First-principles data

| Compound | Space group | System | Theory | V/N [Å3/atom] | measured |
|---|---|---|---|---|---|
| WNb3 | P2/m | - | PET-OMat-S (machine-learned potential) | 17.6 | - |
| AlBN2 | P3m1 | - | PET-OMAD-S (machine-learned potential) | 8.2 | - |
| W2MoVS8 | Pmm2 | -0.75% biaxial strain in the (010) plane | PBE+D3(BJ) | 16.9 | - |
| rutile GeO2 | P42/mnm | - | DFT (PBE) | 10.0 | volume = 9.26 Å³/atom (diffraction) |